Calculated properties

Calculations on LuMoC$_2$ (Pnma) with DFT-r2SCAN yield a cell volume per atom of 12.3 Å^3/atom. Calculations on MoIn$_5$Se$_2$ (P$\bar{3}$m1) with r2SCAN+rVV10 yield a cell volume per atom of 23.9 Å^3/atom. Calculations on Ba(SCN)$_2$ (barium thiocyanate) (C2/c) with DFT-r2SCAN yield a cell volume per atom of 21.8 Å^3/atom. In experiments on it, the volume is 21.29 Å³/atom (diffraction). With r2SCAN+rVV10, we obtain for RbPtTl$_4$Se$_2$ (P4/mmm) a cell volume per atom of 29.8 Å^3/atom. Calculations on Sr2Mg3Al (R-3m) with DFT-r2SCAN yield a cell volume per atom of 29.1 Å^3/atom. With DFT-HSE06, we obtain for Mg$_2$In$_3$Sb$_4$Cl (I$\bar{4}$m2) a cell volume per atom of 32.6 Å^3/atom. Calculations on Pb$_3$MgNb$_2$O$_9$ (PMN) (Cmmm) with DFT-r2SCAN yield a cell volume per atom of 13.1 Å^3/atom. Calculations on Sn2SeBr2 (R-3m) with r2SCAN+rVV10 yield a cell volume per atom of 30.9 Å^3/atom.